Computed values

A sheet of 2H-SnS2 (P-3m1) (1 layer) was studied in HSE06@PBE, where its E$_{vac}$ − E$_{CBM}$ equals 4.91 eV. In experiments on SnS2 (P-3m1), the electron affinity is 4.16 eV (single crystal, 300 K, slight surface contamination, possible band bending, XPS and IPES).
Within r2SCAN meta-GGA, ordered HfSeTe$_{0.75}$S$_{0.25}$ (P3m1) is found to have a near-Fermi-level density of states (DOS, window half-width ≈ 0.4 eV) of 0.127 states/eV per atom.
Within r2SCAN meta-GGA, neutral V$_{In}$ (site 1 of 2) in Rh2O3(III)-type indium sesquioxide (40-atom simulation cell) is found to have a total magnetization of the cell of 3 μB and a maximum atom-resolved spin moment of 0.778 μB.
Neutral V$_{Al}$ in B2 AlIr (Pm-3m) (32-atom cell, Al-rich growth conditions) was studied in PET-OMat-S (machine-learned potential), where its E$_{f}$ equals 1.82 eV.
Within DFT (PBEsol), Ti$_{Ta}$ in Cd$_{3}$Ta (P4/mmm) (+0.5% biaxial strain in the (001) plane, 1/8 doping) is found to have a lattice parameter along the a axis of 4.237 Å, a c of 4.196 Å, an average distance from the impurity site to the 12 nearest atoms of 2.980 Å and a per-atom volume change ΔV/V$_{0}$ of 0.034 %.
ordered Hf$_{0.5}$ZrTi$_{0.5}$S$_{3}$O (C2) was studied in DFT (PBEsol), where its directionally averaged hole effective mass (harmonic mean) equals 0.707 m₀.
Within r2SCAN meta-GGA, neutral V$_{Mg}$ in normal spinel magnesium indate (28-atom simulation cell) is found to have a total magnetization of the cell of 2 μB and a maximum atom-resolved spin moment of 0.458 μB.
Within DFT (PBEsol), NaAlF4 (Cmcm) is found to have an average volume per atom of 12.0 Å³ per atom. When NaAlF4 (Cmcm) is measured, the volume is 11.84 Å³/atom (diffraction).